Calculated properties

crystal, space group, case, method, result, expt.
AgHg2InTe4, #121, -, HSE06+D3, cell volume per atom 33 A^3/atom, -
Hf3Zr2Si4, #92, (001) facet, r²SCAN, surface energy γ 2.1 J/m^2, -
Ba2ZnSb2, #72, (130) facet, r2SCAN+rVV10, surface energy γ 0.6 J/m^2, -
SrO2, #62, -, r2SCAN+rVV10, cell volume per atom 15 A^3/atom, SrO2 (I4/mmm): volume = 13.76 Å³/atom (diffraction)
CuZn2TeO6, #73, -, r2SCAN+U, incompressibility 163 GPa, -
NdCoSi2, #63, -, "phonons alone in r2SCAN, at 300 K", "electron mean free path λ at 300 K (r2SCAN, with any SOC correction) 4.2 nm; intrinsic (phonon-limited) resistivity ρ at 300 K 34.43 uOhm cm", -
CdSc2S4 thiospinel, -, -, "a model fitted to full electron-phonon transport (PBEsol, on bands fitted to HSE06's)", optimal orientation-averaged n-type S²σ from a model fitted to full e-ph matrix elements 3.4 μW/(cm K²), -
TiFeSb, #216, -, "r2SCAN, Reuss's bound at 300 K", Reuss bulk modulus K_R at 300 K (r2SCAN) 96.2 GPa, -
Ca3Ga3SbSi2O14, #150, -, r2SCANh, E_form -2.7 eV per atom, -
CuMgO2, Cmme, -, r²SCAN, magnetization M 0.0 μB/atom, -
kawazulite (Bi2Te2Se), -, -, HSE06, calculated direct band gap 0.92 eV, "band gap = 0.3 eV (kawazulite, rhombohedral tetradymite-type, single crystal, 295 K, infrared reflectance with Kramers-Kronig analysis)"
Co5O8, #216, -, r²SCAN, D_calc 5.58 g/cm^3; E_compound − E_competing phases 59 meV per atom; cohesion energy 4.78 eV per atom; DOS at the Fermi level 0.75 per eV per atom, -
RbNa2NbO4, P21/m, -, r²SCAN, magnetization M 0.0 μB/atom, -
ZrBe13, #226, -, r²SCAN, E_form -0.2 eV per atom, -
Sc2SeS2, #71, -, HSE06, calculated direct band gap 2.59 eV; calculated fundamental gap including spin–orbit effects 2.10 eV; D_calc 3.39 g/cm^3; E_compound − E_competing phases 17 meV per atom, -
AgCuCdSiTe4, #82, -, r²SCAN, optical dielectric constant calculated with r2SCAN 10.27, -